Calculated properties

Compound & Space group & System & Method & Remark & Result & lab value \\
\hline
PdNiAl3(11-20) surface & No. 156 & thickness t = 8.1 Å & revPBE & doubtful: it includes the strain energy of another functional's geometry & surface energy 1.35 J/m2 & - \\
Ga6Te3Se2S & - & freestanding sheet & PBE+D3(BJ) & doubtful & VBM depth below vacuum 5.54 eV & - \\
D022 titanium trialuminide & - & Nb substitutional on Ti (Nb_Ti), 1 in every 9 substituted & DFT-PBEsol & - & electronic DOS in a window of about ±0.4 eV centered on the Fermi energy 0.412 states/eV per atom & - \\
WRu(11-20) surface & No. 166 & thickness t = 6.9 Å & DFT-PBE & doubtful & electronic DOS in a window of about ±0.2 eV centered on the Fermi energy 1.001 states/eV per atom & - \\
AuCu2Sn(100) surface & No. 40 & thickness t = 4.4 Å & DFT-PBE & - & computed bandgap energy 0.00 eV & - \\
ordered Si1.5Ge1.5N4 & No. 6 & Bi substitutional on Ge (Bi_Ge) (site 1 of 3), 1 in every 6 substituted & HSE03 & doubtful: a missing or small moment may come from starting with too little spin, or none & computed largest energy gap near the Fermi level 1.812 eV; computed HOMO-LUMO energy gap ΔE_HL 0.000 eV; net spin magnetisation per cell 0.000 Bohr magnetons; highest spin moment of any atom 0.000 Bohr magnetons & - \\
hafnium diboride & No. 164 & La substitutional on Hf (La_Hf), 1 in every 18 substituted & DFT-PBE & - & energy of substitution 4.33 eV & - \\
Ge5Si(11-20) surface & No. 156 & 4.0 Å slab, dangling bonds saturated with H & DFT-HSE06 & - & computed minimum vertical band gap 2.800 eV & - \\
chalcopyrite copper indium selenide(110) surface & - & thickness t = 4.2 Å & DFT-PBE & - & VBM depth below vacuum 5.26 eV & CuInSe2 (I-42d): ionisation energy 5.65 eV (single crystal, (011) face, photoelectron spectroscopy) \\
In2SbP & P-4m2 & - & DFT-PBE & - & mass density 5.082 g/cm^3; mean distance to the closest neighbouring atom 2.684 angstrom; Sb–neighbour distance averaged over the 4 closest atoms 2.822 angstrom; P–neighbour distance averaged over the 4 closest atoms 2.638 angstrom & - \\
Al3PAs2(11-20) surface & No. 156 & thickness t = 6.0 Å & DFT-PBE & - & electron affinity (EA) 5.06 eV & - \\
LaYAl2O6 & P4/mmm & - & MACE-MPA-0+D3(BJ) (machine-learned potential) & - & atomic volume 10.5 Å³/atom & - \\